Computed values

[DFT-PBE] orthorhombic In₃PAsSb (1 0 0) (Imm2), 10.9 Å thick film: EA = 4.10 eV
[DFT-r2SCAN] monoclinic GeSiO₄ (0 0 1) (P2/c), 7.0 Å thick film: EA = 4.29 eV
[DFT-PBE] Ge₄H, ultrathin sheet, F-terminated in place of the outermost H: EA = 7.06 eV
[SCAN] cubic Mg₂OsH₆ (1 1 1) (Fm3̄m), 11.5 Å thick film: EA = 1.60 eV
[DFT (LDA)] Hg2PBr (R3m), (11-20) surface, 4.3 Å film: EA = 3.34 eV
[DFT (LDA)] ferroelectric LiNbO3 (R3c), (11-20) surface, 5.1 Å film: EA = 3.38 eV; vs lab value: LiNbO3 (R3c): electron affinity = 1.5 eV
[HSE06@PBE] trigonal Al₂GaP₂As (112̄0) (P3m1), 7.8 Å thick film: EA = 4.01 eV
[HSE06@PBE] ZrO₂, slab cut parallel to the (001) plane, ≈8 Å thick, Zr → Hf substitution at the outermost Zr sites: EA = 1.50 eV
[rev-vdW-DF2] monoclinic WMoSe₄ (C2/m), ultrathin sheet, 1L: EA = 3.93 eV
[r2SCAN+rVV10] hexagonal WS₂ (P6₃/mmc), ultrathin sheet, 2-layer slab: EA = 3.95 eV; vs lab value: WS2 (R3m): electron affinity = 3.62 eV (film, 1 layer, inverse photoemission with UPS)
[PBE0@PBE] trigonal In₂GaP₃ (112̄0) (P3m1), 4.1 Å thick film: EA = 3.03 eV
[DFT-r2SCAN] trigonal AlBNSb (112̄0) (P3m1), 3.4 Å thick film: EA = 3.01 eV
[HSE03] monoclinic AgP₂VSe₆ (C2), ultrathin sheet, 2-layer slab (remark: doubtful: this k-mesh is coarse for a metal): EA = 4.55 eV
[DFT-PBE] stolzite (PbWO₄), (0 0 1)-oriented surface, 11.9 Å thick film: EA = 3.98 eV
[PBE0@PBE] hexagonal ZrSiC₂ (101̄0) (P6₃mc), 14.2 Å thick film: EA = 2.51 eV
[DFT (LDA)] Bi2Te2Se (R-3m), sheet, 2 layers: EA = 4.66 eV